Calculated properties

* ZnIr<sub>2</sub>Zr (Fm-3m, cubic), Ru at the Ir position, 1 out of 16: r²SCAN lattice constant a 6.299 Å, mean distance from the doped site to its 8 nearest neighbours 2.710 Å, change in volume per atom -0.187 %
* CsAgAu2Se2 (C2/m): r²SCAN lattice constant a 10.17 Å, lattice constant b 6.500 Å, lattice constant c 5.886 Å
* ThCr2Si2-type Ir<sub>2</sub>GdSi<sub>2</sub>: GGA-PBEsol (remark: not the ground state) lattice constant a 4.046 Å, lattice constant c 9.954 Å; vs observed: a = 4.06, c = 9.93 Å (X-ray diffraction)
* Rh<sub>3</sub>Ca<sub>2</sub>As (R-3m, rhombohedral), Ag at the Rh position, 1 out of 12: r²SCAN lattice constant a 5.539 Å, lattice constant c 12.06 Å, mean distance from the doped site to its 12 nearest neighbours 2.949 Å, change in volume per atom 1.562 %
* IrBaF<sub>6</sub> (R-3m, rhombohedral): r²SCAN lattice constant a 7.494 Å, lattice constant c 7.252 Å
* SnGe11 (P1), Sb substituting for Ge (site 9 of 11), 1 in 33: r²SCAN lattice constant a 4.096 Å, lattice constant b 8.199 Å, lattice constant c 9.161 Å, mean distance from the doped site to its 4 nearest neighbours 2.676 Å, change in volume per atom 2.115 %
* WSSe (Pnma): r²SCAN+D3(BJ) lattice constant a 12.89 Å, lattice constant b 3.231 Å, lattice constant c 5.585 Å, density 8.422 g/cm³, mean distance to the nearest neighbour 2.443 Å, mean spacing of the layers 6.444 Å
* In<sub>3</sub>ScS<sub>6</sub> (R3, rhombohedral), Ga at the In position (site 1 of 3), 1 out of 12: r²SCAN lattice constant a 6.545 Å, lattice constant c 17.64 Å, mean distance from the doped site to its 6 nearest neighbours 2.533 Å, change in volume per atom -1.096 %